First-principles data

Within DFT-r2SCAN, PuGa4 (Imma) is found to have a cell volume per atom of 18.9 Å³ per atom.
Rb3AuSn4 (Pmmn) was studied in DFT-r2SCAN, where its cell volume per atom equals 39.8 Å³ per atom.
Within DFT-r2SCAN, CoTiO3 (R32) is found to have a cell volume per atom of 10.2 Å³ per atom. In the lab, CoTiO3 (R-3) shows a volume of 10.27 Å³/atom (diffraction).
Within r²SCAN0, cubic SrF2 (Fm-3m, cubic) is found to have a cell volume per atom of 16.0 Å³ per atom. Experiment gives it a volume of 16.26 Å³/atom (diffraction).
Within DFT-HSE06, AuIn3O6 (P-1, triclinic) is found to have a cell volume per atom of 12.3 Å³ per atom.
Within DFT-r2SCAN, spinel Lu2MnS4 is found to have a cell volume per atom of 23.1 Å³ per atom. As measured, it has a volume of 23.26 Å³/atom (diffraction).
Cd6FeO8 (I4/mmm, tetragonal) was studied in DFT-r2SCAN, where its cell volume per atom equals 13.3 Å³ per atom.
FeSi-type RuSi was studied in DFT-r2SCAN, where its cell volume per atom equals 13.0 Å³ per atom.